{"formula": "orthorhombic Al2NP", "sg": "Pmma", "xc": "HSE06+D3", "cell volume per atom [Å³ per atom]": 14.1}
{"formula": "orthorhombic Co4SiGe", "sg": "Pmc21", "xc": "HSEsol", "remark": "doubtful: the cell isn't fully relaxed", "cell volume per atom [Å³ per atom]": 11.3}
{"formula": "tetragonal MoRh8", "sg": "I4/mmm", "case": "-2% isotropic strain within the (001) plane", "xc": "PET-OMAD-S (machine-learned potential)", "cell volume per atom [Å³ per atom]": 13.3}
{"formula": "tetragonal Cr2Cu5Ni", "sg": "I4/mmm", "xc": "r2SCAN meta-GGA", "cell volume per atom [Å³ per atom]": 12.2}
{"formula": "tetragonal La2RhIn4Pb2", "sg": "I4/mmm", "xc": "HSE06 hybrid DFT", "cell volume per atom [Å³ per atom]": 26.8}
{"formula": "TaNb7", "sg": "Immm", "xc": "r2SCAN meta-GGA", "cell volume per atom [Å³ per atom]": 18.0}
{"formula": "orthorhombic NaSr2Ca2B3N6", "sg": "Fmmm", "xc": "revTPSS", "cell volume per atom [Å³ per atom]": 14.4}
{"formula": "rhombohedral CuIn4MnSe8", "sg": "R3m", "xc": "PET-OMat-S (machine-learned potential)", "cell volume per atom [Å³ per atom]": 25.3}
{"formula": "monoclinic BaAs2O6", "sg": "C2/c", "case": "uniaxial [001] strain of +1.5%", "xc": "SevenNet-0+D3(BJ) (machine-learned potential)", "cell volume per atom [Å³ per atom]": 14.4}
{"formula": "trigonal MgS (magnesium sulfide)", "sg": "P3m1", "xc": "r2SCAN meta-GGA", "cell volume per atom [Å³ per atom]": 22.7, "lab value": "MgS (Fm-3m): volume 17.61 Å³/atom (diffraction)"}
{"formula": "Sc4Hf2TlIn", "sg": "P4/mmm", "xc": "r2SCAN meta-GGA", "cell volume per atom [Å³ per atom]": 22.9}
{"formula": "orthorhombic Hg7Cu", "sg": "Cmmm", "xc": "GGA-PBEsol", "cell volume per atom [Å³ per atom]": 21.3}
{"formula": "cubic Cs2NbI6", "sg": "Fm-3m", "case": "-1.2% isotropic strain within the (110) plane", "xc": "GGA-PBEsol", "cell volume per atom [Å³ per atom]": 39.9}
{"formula": "monoclinic Co2Ni2CuAl5", "sg": "P2/m", "xc": "r2SCAN meta-GGA", "cell volume per atom [Å³ per atom]": 11.8}
{"formula": "Cd2ScBiO6", "sg": "R3", "xc": "HSE06 hybrid DFT", "cell volume per atom [Å³ per atom]": 13.0}
{"formula": "monoclinic Mg6Te5Se", "sg": "C2/m", "case": "uniaxial [010] strain of -2.4%", "xc": "r2SCAN meta-GGA", "cell volume per atom [Å³ per atom]": 24.9}
{"formula": "orthorhombic LuTaO4 (lutetium tantalate)", "sg": "Cmc21", "case": "uniaxial [001] strain of +1%", "xc": "GGA-PBEsol", "cell volume per atom [Å³ per atom]": 13.1, "lab value": "unstrained LuTaO4 (P2/c): volume 11.92 Å³/atom (diffraction)"}
{"formula": "WNbS4", "sg": "P-6m2", "xc": "GFN1-xTB (tight binding)", "cell volume per atom [Å³ per atom]": 16.8}
{"formula": "orthorhombic ZrPdSi", "sg": "Pnma", "case": "+3% isotropic strain within the (001) plane", "xc": "PET-MAD-S 1.6 (machine-learned potential)", "cell volume per atom [Å³ per atom]": 17.1}
{"formula": "Sn3C6Si5", "sg": "R3m", "xc": "r2SCAN meta-GGA", "cell volume per atom [Å³ per atom]": 14.9}
{"formula": "cubic PbSnBi2", "sg": "Fm-3m", "xc": "GGA-PBEsol", "cell volume per atom [Å³ per atom]": 28.9}
{"formula": "TiSe", "sg": "P-6m2", "xc": "HSE06 hybrid DFT", "cell volume per atom [Å³ per atom]": 16.6, "lab value": "TiSe (P63/mmc): volume 17.06 Å³/atom (diffraction)"}
{"formula": "Ag3AsSe3", "sg": "R3c", "xc": "GGA-PBEsol", "cell volume per atom [Å³ per atom]": 22.2, "lab value": "volume 23.06 Å³/atom (diffraction)"}
{"formula": "VSe2", "sg": "P63mc", "xc": "vdW-DF2", "cell volume per atom [Å³ per atom]": 23.2}